Nb₂Ta₃W₃ (Immm) by r2SCAN meta-GGA => theoretical E_g 0.00 eV
Al₃Ga₄In₃P₄Sb₆ (Cm), under an applied pressure of 1.5 GPa by MS1 => theoretical E_g 0.38 eV
CO₂ (P4₂/mnm), under an applied pressure of 0.5 GPa by HSE06+D3 => theoretical E_g 8.35 eV
Co3Ni3Pd2 (Pmmm) by HSE06 hybrid DFT => theoretical E_g 0.00 eV
scheelite-type O₄VY, under an applied pressure of 6 GPa by r2SCAN0 => theoretical E_g 5.57 eV; vs observed: O4VY (I41/amd) at ambient pressure: band gap 3.7 eV (host lattice of activated phosphor)
CdGeS2 (P4/mmm), on the lattice of MgGeS2 by DFT (PBEsol) => theoretical E_g 0.00 eV
SnTa₂ (I4/mmm) by PBEsol+SOC => theoretical E_g 0.00 eV
Ba₂Rh₂Zn (C2/c) by PBEsol+DMFT => theoretical E_g 0.00 eV
GeMnSe₄ (P2/m), AFM stacking of FM (010) layers by v2-sregTM => theoretical E_g 0.00 eV
CdLi₂Sn (F4̄3m) by sX-LDA => theoretical E_g 0.00 eV
SbAs (Pmma), Pmma order with 33% unlike pairs by HSE12s => theoretical E_g 0.00 eV; vs observed: SbAs (R3m): band gap 0 eV (metallic, no gap)
Al₃GaO₈Tl (Cm) by mBEEF => theoretical E_g 0.00 eV
CaO₁₂Sr₃Zr₄ (P4̄2m) by r2SCAN meta-GGA => theoretical E_g 4.27 eV
Mg₂O₁₂Pd₂SeTe (C2) by DFT-LDA => theoretical E_g 1.61 eV
Li2MoS4 (Fd-3m) by evGW0@r2SCAN => theoretical E_g 2.20 eV
Ba3Al2In4 (C2/m), at 6 GPa by HISS => theoretical E_g 0.00 eV